Computed values

rock salt potassium bromide | vdW-DF2 | shear modulus of a randomly oriented polycrystal 8.62 GPa | effective isotropic Young modulus Y 21.9 GPa | effective isotropic Poisson ratio 0.273 | single-crystal elastic constant C11 39.5 GPa | single-crystal elastic constant C12 4.4 GPa | single-crystal elastic constant C13 4.4 GPa; vs measured: shear modulus 7.86 GPa (NaCl structure, polycrystal, 298 K, Voigt-Reuss-Hill average of single-crystal constants, from single-crystal elastic constants), Young's modulus 26.9 GPa (cubic, single crystal), Poisson's ratio 0.275 (rock salt, 300 K, Hill average of single-crystal constants, ultrasonic pulse), C11 34.19 GPa (single crystal, 300 K), C12 5.8 GPa (NaCl type, single crystal, 298 K, adiabatic)
rock salt cerium monosulfide | r2SCAN+rVV10 | shear modulus of a randomly oriented polycrystal 46.2 GPa | effective isotropic Young modulus Y 116 GPa | effective isotropic Poisson ratio 0.252 | single-crystal elastic constant C11 208 GPa | single-crystal elastic constant C12 12.5 GPa | single-crystal elastic constant C13 12.5 GPa
diiron arsenide [#129] | vdW-DF3-opt2 | shear modulus of a randomly oriented polycrystal 40.8 GPa | effective isotropic Young modulus Y 113 GPa | effective isotropic Poisson ratio 0.380 | single-crystal elastic constant C11 206 GPa | single-crystal elastic constant C12 96.8 GPa | single-crystal elastic constant C13 135 GPa
NaCl-type lithium iodide | r2SCAN+D4 | shear modulus of a randomly oriented polycrystal 14.5 GPa | effective isotropic Young modulus Y 35.6 GPa | effective isotropic Poisson ratio 0.227 | single-crystal elastic constant C11 38.2 GPa | single-crystal elastic constant C12 13.5 GPa | single-crystal elastic constant C13 13.5 GPa; vs measured: shear modulus 10.89 GPa (rock salt, single crystal, 295 K, Hill average of single-crystal constants, ultrasonic pulse), Young's modulus 27.45 GPa (NaCl structure, polycrystal, 298 K, Voigt-Reuss-Hill average of single-crystal constants, from single-crystal elastic constants), Poisson's ratio 0.261 (rock salt, single crystal, 295 K, Hill average of single-crystal constants, ultrasonic pulse), C11 28.5 GPa (300 K), C12 14.3 GPa (an adiabatic constant, at room temperature)
gupeiite (triiron silicide) | vdW-DF3-opt2 | shear modulus of a randomly oriented polycrystal 103 GPa | effective isotropic Young modulus Y 268 GPa | effective isotropic Poisson ratio 0.302 | single-crystal elastic constant C11 304 GPa | single-crystal elastic constant C12 187 GPa | single-crystal elastic constant C13 187 GPa; vs measured: shear modulus 88 GPa (experimental value quoted from Rausch and Kayser), Young's modulus 228 GPa (experimental value quoted from Rausch and Kayser), C11 232 GPa (single crystal, 293 K, ultrasonic), C12 156 GPa (single crystal, 293 K, ultrasonic)
B1 barium sulfide | LAK | shear modulus of a randomly oriented polycrystal 26.7 GPa | effective isotropic Young modulus Y 67.0 GPa | effective isotropic Poisson ratio 0.256 | single-crystal elastic constant C11 99.4 GPa | single-crystal elastic constant C12 19.0 GPa | single-crystal elastic constant C13 19.0 GPa
bismuth zinc oxyborate [#32] | r2SCAN+D4 | shear modulus of a randomly oriented polycrystal 50.0 GPa | effective isotropic Young modulus Y 130 GPa | effective isotropic Poisson ratio 0.298 | single-crystal elastic constant C11 178 GPa | single-crystal elastic constant C12 69.9 GPa | single-crystal elastic constant C13 75.8 GPa
hcp cadmium [#194] | optB88-vdW | shear modulus of a randomly oriented polycrystal 12.7 GPa | effective isotropic Young modulus Y 34.7 GPa | effective isotropic Poisson ratio 0.365 | single-crystal elastic constant C11 83.9 GPa | single-crystal elastic constant C12 51.5 GPa | single-crystal elastic constant C13 27.5 GPa; vs measured: shear modulus 24 GPa (polycrystal, 298 K), Young's modulus 56 GPa, Poisson's ratio 0.309 (single crystal, Hill average of measured single-crystal constants), C11 114.1 GPa (hcp (Mg type), single crystal), C12 40 GPa (single crystal), C13 40.6 GPa (hcp, single crystal)
cobalt triantimonide [#204] | DFT-PBEsol | shear modulus of a randomly oriented polycrystal 63.4 GPa | effective isotropic Young modulus Y 156 GPa | effective isotropic Poisson ratio 0.232 | single-crystal elastic constant C11 205 GPa | single-crystal elastic constant C12 42.9 GPa | single-crystal elastic constant C13 42.9 GPa; vs measured: shear modulus 60 GPa (skutterudite, 298 K, 99% dense), Young's modulus 136 GPa (skutterudite, 298 K, 99% dense), Poisson's ratio 0.23 (skutterudite, 298 K, 99% dense)
Re2P [Pnma] | optB86b-vdW | shear modulus of a randomly oriented polycrystal 188 GPa | effective isotropic Young modulus Y 469 GPa | effective isotropic Poisson ratio 0.246 | single-crystal elastic constant C11 644 GPa | single-crystal elastic constant C12 208 GPa | single-crystal elastic constant C13 196 GPa
rutile germania [#136] | RPBE | shear modulus of a randomly oriented polycrystal 116 GPa | effective isotropic Young modulus Y 287 GPa | effective isotropic Poisson ratio 0.236 | single-crystal elastic constant C11 232 GPa | single-crystal elastic constant C12 115 GPa | single-crystal elastic constant C13 141 GPa; vs measured: shear modulus 150 GPa (tetragonal, isotropic average), Young's modulus 378 GPa (tetragonal, isotropic average), Poisson's ratio 0.26 (tetragonal, isotropic average), C11 337.2 GPa (single crystal, ultrasonics), C12 188.2 GPa (rutile structure, 298 K), C13 187.4 GPa (single crystal, ultrasonics)
zinc blende boron phosphide | vdW-DF-cx | shear modulus of a randomly oriented polycrystal 161 GPa | effective isotropic Young modulus Y 364 GPa | effective isotropic Poisson ratio 0.132 | single-crystal elastic constant C11 339 GPa | single-crystal elastic constant C12 77.7 GPa | single-crystal elastic constant C13 77.7 GPa; vs measured: shear modulus 136 GPa, Young's modulus 324 GPa, Poisson's ratio 0.19, C11 315 GPa (zincblende), C12 100 GPa (293 K)
Ti2GeC MAX phase [#194] | vdW-DF2 | shear modulus of a randomly oriented polycrystal 87.3 GPa | effective isotropic Young modulus Y 214 GPa | effective isotropic Poisson ratio 0.225 | single-crystal elastic constant C11 243 GPa | single-crystal elastic constant C12 69.8 GPa | single-crystal elastic constant C13 73.6 GPa
rutile-type iron(II) fluoride | rev-vdW-DF2 | shear modulus of a randomly oriented polycrystal 31.4 GPa | effective isotropic Young modulus Y 85.5 GPa | effective isotropic Poisson ratio 0.360 | single-crystal elastic constant C11 115 GPa | single-crystal elastic constant C12 92.5 GPa | single-crystal elastic constant C13 85.6 GPa; vs measured: C11 121.1 GPa (298 K), C12 92.75 GPa (298 K), C13 93.04 GPa (1.5 K)
zinc-blende GaSb [F-43m] | r2SCAN+D4 | shear modulus of a randomly oriented polycrystal 35.3 GPa | effective isotropic Young modulus Y 87.3 GPa | effective isotropic Poisson ratio 0.238 | single-crystal elastic constant C11 88.7 GPa | single-crystal elastic constant C12 38.9 GPa | single-crystal elastic constant C13 38.9 GPa; vs measured: shear modulus 34.2 GPa (isotropic average of measured elastic constants), Young's modulus 85 GPa (polycrystal, 298 K), Poisson's ratio 0.3 (sphalerite), C11 88.5 GPa (cubic, 298 K), C12 40.4 GPa (single crystal, 298 K, adiabatic)
tetragonal WSi2 [I4/mmm] | HSE06+D3 | shear modulus of a randomly oriented polycrystal 237 GPa | effective isotropic Young modulus Y 548 GPa | effective isotropic Poisson ratio 0.155 | single-crystal elastic constant C11 509 GPa | single-crystal elastic constant C12 140 GPa | single-crystal elastic constant C13 108 GPa; vs measured: shear modulus 204 GPa, Young's modulus 468 GPa, Poisson's ratio 0.14, C11 442.8 GPa, C12 121.7 GPa, C13 81 GPa